Ca2RuNi2 (Immm, orthorhombic); GGA-PBEsol; bulk modulus: 85 GPa
Pt7Ag (Fm-3m, cubic); PET-OMat-S (machine-learned potential); energy of formation: -0.01 eV/atom
BeCdSe2 (Pna21); GGA-PBEsol; energy of formation: -0.66 eV/atom
AlN, +1% uniaxial strain along [0001]; HSE; theoretical smallest direct gap: 5.627 eV; vs experiment: unstrained AlN (adamantine, P63mc): band gap = 6.2 eV (300 K)
PtAg3 (Pm-3m, cubic), +2% uniaxial strain along [111]; HSE (remark: doubtful: differences from other cells or methods may come from unequal k-meshes, smearings or other settings; without LO-TO splitting); top optical phonon: 172 cm-1
n = 3 Ruddlesden–Popper Sr4Ti3O10, +1% biaxial strain in the (001) plane, other dimensions held; HSE; theoretical band gap: 3.27 eV; vs experiment: Sr4Ti3O10 (I4/mmm): band gap = 3.39 eV (film, 49.3 nm, in the basal plane, ellipsometry and reflectivity)
B1 PbTe, +2.4% uniaxial strain along [111]; SG4; energy relative to the unstrained cell: 2.275 meV/atom; uniaxial stress, positive in tension: 0.944 GPa
Rb2BeO2 (I4/mmm, tetragonal); SCAN; theoretical band gap: 3.15 eV
Cd2Zn3S2Se3 (Imm2, orthorhombic); r²SCAN; energy of formation: -0.84 eV/atom
Ga3BP4 (P-4m2, tetragonal), +1.5% biaxial strain in the (001) plane; DSH; theoretical band gap: 1.49 eV
Be2C3 (Pnnm, orthorhombic), +3.6% uniaxial strain along [010]; HSE; theoretical band gap: 1.63 eV
WMoRh2 (Pmmm); rev-vdW-DF2; energy of formation: -0.18 eV/atom
K2AgTlI4 (P2/m, monoclinic); r²SCAN; mean electron mass: 0.44 m_e
Er2AsO2 (I4/mmm, tetragonal); SevenNet-l3i5 (machine-learned potential); elastic constant C44: 11.45 GPa; Poisson's ratio (Hill average): 0.337; longitudinal speed of sound in a polycrystal: 3.657 km/s; transverse speed of sound in a polycrystal: 1.812 km/s; elastic Debye temperature: 232.2 K
CdHfN2 (P3m1, trigonal); SCAN+rVV10; theoretical smallest direct gap: 1.415 eV
CoNiTe2O2 (P4mm, tetragonal), -2.4% biaxial strain in the (001) plane; GGA-PBEsol; strain normal to the (001) plane: 3.187 %